DFT results

KSbO₃ (R3̄); PBE; mean atomic volume 16.1 Å³ per atom [measured: volume 15.11 Å³/atom (diffraction)]
Mg3ZnO4 (P4/mmm); PET-OMAD-S+D3(BJ) (machine-learned potential); mean atomic volume 9.2 Å³ per atom
InAlB₂O₆ (R3̄); PBEsol; mean atomic volume 9.2 Å³ per atom
orthorhombic PdGe; PBEsol; mean atomic volume 15.8 Å³ per atom [measured: volume 15.75 Å³/atom (diffraction)]